Calculated properties

evGW0@r²SCAN run on tetragonal Cd2HgS2Te (I-4m2), zinc at the cadmium position, substituted fraction x = 1/10 finished: computed widest gap near the Fermi level = 0.761 eV, computed gap between filled and empty levels = 0.761 eV
HSE06 run on Ga3Al5As7Sb (Cm), neutral Al vacancy (site 2 of 5), 32-atom cell finished: computed widest gap near the Fermi level = 0.786 eV, computed gap between filled and empty levels = 0.000 eV
HSE06 run on orthorhombic Y3VO7 (C2221) finished: computed widest gap near the Fermi level = 3.058 eV, computed gap between filled and empty levels = 3.058 eV
r²SCAN+rVV10 run on monoclinic ordered GaTe0.25Se0.75 (P21/m) finished: computed widest gap near the Fermi level = 1.201 eV, computed gap between filled and empty levels = 1.201 eV
HSE06 run on monoclinic InAl2N2P (Cm) finished: computed widest gap near the Fermi level = 1.003 eV, computed gap between filled and empty levels = 1.003 eV
mBEEF run on monoclinic Sc2GeTe4 (C2/m) finished: computed widest gap near the Fermi level = 0.584 eV, computed gap between filled and empty levels = 0.584 eV
HISS run on cubic Cs2SiH6 (Fm-3m), neutral silicon-site vacancy, 36-atom host supercell finished: computed widest gap near the Fermi level = 3.075 eV, computed gap between filled and empty levels = 3.075 eV
HISS run on trirutile Ta2VO6, chlorine at the oxygen position (site 2 of 2), substituted fraction x = 1/24 (remark: not the ground state; doubtful: the moment doesn't fit the electron count, so bands are partly filled on this k-mesh) finished: computed widest gap near the Fermi level = 1.237 eV, computed gap between filled and empty levels = 0.000 eV, net spin moment of the cell = 12 μB, largest spin moment on one atom = 2.360 μB
r2SCAN run on 2H-BaNiO3 (P63/mmc), Pt substituting for Ni, 1 in 6 finished: computed widest gap near the Fermi level = 1.420 eV, computed gap between filled and empty levels = 1.420 eV
HSE06 run on triclinic InPS2Se2 (P1), tin at the indium position, substituted fraction x = 1/6 finished: computed widest gap near the Fermi level = 1.426 eV, computed gap between filled and empty levels = 0.000 eV
vdW-DF3-opt2 run on trigonal Cd5Zn3S7Se (P3m1) finished: computed widest gap near the Fermi level = 0.549 eV, computed gap between filled and empty levels = 0.549 eV
revPBE0 run on CsMgAgSe2 (C2/m) finished: computed widest gap near the Fermi level = 3.943 eV, computed gap between filled and empty levels = 3.943 eV
LDA run on Rb4In2S5 (P-1), N substituting for S (site 3 of 5), 10% N (remark: doubtful) finished: computed widest gap near the Fermi level = 1.382 eV
HSEsol run on orthorhombic Ga4PAsSb2 (Amm2), neutral interstitial phosphorus, 32-atom host supercell (remark: doubtful: a hybrid seldom loses a moment, so this one has probably kept a false state from its start) finished: computed widest gap near the Fermi level = 0.523 eV, computed gap between filled and empty levels = 0.000 eV, net spin moment of the cell = 0.000 μB, largest spin moment on one atom = 0.001 μB
PBEsol run on johachidolite CaAlB3O7, neutral calcium-site vacancy, 48-atom host supercell finished: computed widest gap near the Fermi level = 5.694 eV, computed gap between filled and empty levels = 0.000 eV
LDA run on monoclinic Al8PAs3Sb4 (C2) finished: computed widest gap near the Fermi level = 1.129 eV, computed gap between filled and empty levels = 1.129 eV
HSE06 run on ZnInGeN3 (P21) finished: computed widest gap near the Fermi level = 2.129 eV, computed gap between filled and empty levels = 2.129 eV
r²SCAN+D4+SOC run on monoclinic CsCdInP2 (C2/m), sulfur at the phosphorus position (3-fold site), substituted fraction x = 1/12 finished: computed widest gap near the Fermi level = 0.790 eV, computed gap between filled and empty levels = 0.000 eV
HSE06 run on Au3TaSe4 (P-43m), neutral Au vacancy, 32-atom cell finished: computed widest gap near the Fermi level = 1.330 eV, computed gap between filled and empty levels = 0.000 eV
HSE06 run on chalcopyrite silver gallium diselenide (I-42d), mercury at the silver position, 10% Hg substitution finished: computed widest gap near the Fermi level = 1.092 eV, computed gap between filled and empty levels = 0.000 eV; vs observed: undoped AgGaSe2 (I-42d): band gap 1.83 eV
WC run on rhombohedral BaSrTl2I6 (R3) finished: computed widest gap near the Fermi level = 3.570 eV, computed gap between filled and empty levels = 3.570 eV
HSE06 run on rhombohedral SrCa8Sb6 (R-3), neutral antimony-site vacancy, 30-atom host supercell finished: computed widest gap near the Fermi level = 0.587 eV, computed gap between filled and empty levels = 0.190 eV, net spin moment of the cell = 1 μB, largest spin moment on one atom = 0.107 μB
HISS run on rhombohedral OsTlCl6 (R-3m), neutral thallium-site vacancy, 32-atom host supercell finished: computed widest gap near the Fermi level = 2.193 eV, net spin moment of the cell = 1 μB, largest spin moment on one atom = 2.011 μB
HSE06 run on monoclinic InGa5PAs5 (Pm), zinc at the gallium position (site 4 of 5), substituted fraction x = 1/10 finished: computed widest gap near the Fermi level = 1.145 eV, computed gap between filled and empty levels = 0.000 eV